Computed values

When Ti<sub>5</sub>Co<sub>6</sub>Ni [Immm] is calculated with MACE-MPA-0 (machine-learned potential), the volume is 12.7 Å³/atom. When sulphur dioxide [Aea2] (under 1 GPa) is calculated with HSE06+D3, the volume is 17.1 Å³/atom. Experimentally, SO2 (Aea2) at ambient pressure has a volume of 18.45 Å³/atom (143 K, diffraction). When Ga<sub>4</sub>NP<sub>2</sub>Sb [Pmm2] is calculated with DFT-PBEsol, the volume is 19.4 Å³/atom. We ran DFT-PBEsol on chromium monotelluride [I-4m2] (remark: not the ground state) and found that its volume is 25.1 Å³/atom. In the lab, CrTe (P63/mmc) shows a volume of 21.31 Å³/atom (diffraction). We ran HSEsol on Fr3HBr2 [P-3m1] and found that its volume is 44.0 Å³/atom. We ran DFT (r2SCAN) on CsGeO<sub>6</sub>Cl [P312] and found that its volume is 14.8 Å³/atom. We ran DFT (LDA) on TiIr2Al [Fm-3m] and found that its volume is 13.9 Å³/atom. When Mg4CuO5 [I4/m] is calculated with DFT-PBEsol (remark: doubtful), the volume is 9.3 Å³/atom.